Simulation summary

MS-PBEl predicts that Rb4HfO4 (I-42m, No. 121) has a calculated band gap of 2.67 eV.

DFT-PBEsol gives Si7GeSn6 (Imm2) a volume of 26.0 Å³/atom.

DFT (r2SCAN) predicts that Fe3In (Pm-3n) has a density of 8.301 g/cm³, a mean distance to the nearest neighbour of 2.488 Å, a lattice constant a of 4.834 Å and a mean distance from the In site to its 12 nearest neighbours of 2.702 Å.

DFT-PBEsol predicts that HfZrO4 (Pm) has a volume of 11.1 Å³/atom.

SevenNet-0 (machine-learned potential) predicts that Ti2Al2C3 (C2/m, No. 12) has a volume of 11.7 Å³/atom.

DFT (r2SCAN) predicts that TiPt3 (Pmmn, No. 59) has a density of 17.35 g/cm³, a mean distance to the nearest neighbour of 2.739 Å, a lattice constant a of 4.448 Å, a lattice constant b of 5.574 Å, a lattice constant c of 4.888 Å and a mean distance from the Ti site to its 12 nearest neighbours of 2.777 Å.

SevenNet-l3i5 (machine-learned potential) gives YGa2Sb (P4/mmm, No. 123) a volume of 22.8 Å³/atom.

DFT (r2SCAN) predicts that PdSn4 (Ccce, No. 68) (uniaxially strained by +2% along [100]) has a lattice constant a of 6.613 Å, a lattice constant b of 11.61 Å, a lattice constant c of 6.346 Å, a density of 7.922 g/cm³, a mean distance to the nearest neighbour of 2.815 Å and a shortest distance from Pd to its first shell of neighbours of 2.815 Å. As measured, PdSn4 (Ccce) has a = 6.441 Å (298 K, Bond X-ray diffractometry, on the paper's own axes).

PET-OMat-S (machine-learned potential) predicts that ScPt5In2 (I4/mmm, No. 139) has a bulk modulus of 168 GPa.

HSE06+D3 predicts that C10H4Cl2N2S (P-1) (at 6 GPa) has a lattice constant a of 6.106 Å, a lattice constant b of 8.140 Å, a lattice constant c of 8.911 Å, a density of 2.185 g/cm³, a mean distance to the nearest neighbour of 1.275 Å and a shortest distance from H to its first shell of neighbours of 1.077 Å. In experiments on C10H4Cl2N2S (P-1), a = 6.888, b = 8.696, c = 9.612 Å (single crystal, 299 K, single-crystal diffraction, on the paper's own axes).

SevenNet-l3i5 (machine-learned potential) gives KScS2 (P6_3/mmc, No. 194) (remark: without LO-TO splitting) a highest zone-center phonon of 361 cm-1.

DFT-PBEsol gives Nb7Ni6 (R-3m, No. 166) (under 10 GPa) a volume of 13.4 Å³/atom.

G0W0+BSE gives Y2Se3 (P-3m1, No. 164) a median energy of the optical transitions of 4.805 eV.

hybrid DFT (HSE06) predicts that an isolated sheet of Ge4Se3Te has an electron affinity of 3.20 eV.

optB88-vdW gives RhLi7 (Fm-3m, No. 225) a density of states within about 0.2 eV of the Fermi level of 0.393 states/eV per atom.

PBEsol+SOC predicts that MnCoZn2 (P4/mmm) has a magnetic moment of 1.07 μB/atom.

TASK predicts that Y2TaNbO8 (P2, No. 3) has a calculated band gap of 4.52 eV.

DFT (r2SCAN) gives Hg3Sn3Se4Te2 (C2/m, No. 12) a formation energy of -0.21 eV/atom.

vdW-DF-cx predicts that In5PAs4 (Imm2, No. 44) has a volume of 28.3 Å³/atom.

optB88-vdW gives C10H9N3 (P-1, No. 2) (under 0.5 GPa) an electron effective mass of 7.32 m_e.

r2SCAN+D3(BJ) gives FeN3O3Br (P6_3mc, No. 186) (under 2 GPa) a calculated band gap of 1.45 eV.

DFT (LDA) predicts that TaPt2S3Se3 (P3m1, No. 156) (remark: doubtful: it includes the strain energy of another functional's geometry) has a formation energy of -0.60 eV/atom.

rev-vdW-DF2 gives AgAuCl4 (C2/m, No. 12) a volume of 25.8 Å³/atom. As measured, AgAuCl4 (C2/c) has a volume of 24.88 Å³/atom (diffraction).

WC gives VO (R-3m) (started as R-3m) a density of states within about 0.4 eV of the Fermi level of 0.682 states/eV per atom.

PET-OMat-S (machine-learned potential) gives MgCN2 (R-3m) (-3% uniaxial strain along [0001], other dimensions held) an energy relative to the unstrained cell of 11.43 meV/atom and a uniaxial stress, positive in tension of -11.03 GPa.

DFT-PBEsol gives Sb2O2Te (I4/mmm) a density of 7.332 g/cm³, a mean distance to the nearest neighbour of 2.477 Å, a lattice constant a of 3.854 Å, a lattice constant c of 12.29 Å and a mean distance from the Sb site to its 4 nearest neighbours of 2.269 Å.

AM05 gives NiAs-type BeTe (P63/mmc) a volume of 18.7 Å³/atom.

SevenNet-0 (machine-learned potential) predicts that Ga4GeSe3 (P2/c, No. 13) (remark: without LO-TO splitting) has a highest zone-center phonon of 174 cm-1.

DFT-PBEsol predicts that NiCo3Si8 (Cmmm, No. 65) has a volume of 12.6 Å³/atom.

hybrid DFT (HSE06) gives Al2Te3 (Imm2) a calculated band gap of 1.78 eV. When Al2Te3 (phase not stated) is measured, the band gap is 2.5 eV.

hybrid DFT (HSE06) predicts that Y2Hg2In (P4/mbm, No. 127) ((100)-plane biaxial strain: -4.5%) has a calculated band gap of 0.00 eV.

DFT (LDA) gives Sc2TiZnN (P4/mmm, No. 123) (uniaxially strained by -1.5% along [001]) a volume of 14.8 Å³/atom.